compound; space group; case; theory; remark; result; experiment
β-GaSe; P63/mmc; at 1.5 GPa; GW (G0W0@PBE); -; theoretical bandgap energy 1.65 eV; GaSe (P63/mmc) at ambient pressure: band gap = 2.0 eV
MgCoO2; P3m1; -; PBE; not the ground state; "mass per unit volume 3.982 g/cc; average nearest-neighbor distance ⟨dNN⟩ 1.977 Å; length of lattice vector a 3.273 Å; c-axis lattice parameter 10.36 Å; average of the 4 shortest interatomic distances from the Co site 1.987 Å"; -
TiTaWCo9; P4mm; -; MS2; -; cell volume per atom 11.3 Å³ per atom; -
orthorhombic titanium tantalum niobium carbide TiTa2NbC4; Cmmm, orthorhombic; biaxially strained by +0.8% in the (001) plane; LDA; -; cell volume per atom 10.7 Å³ per atom; -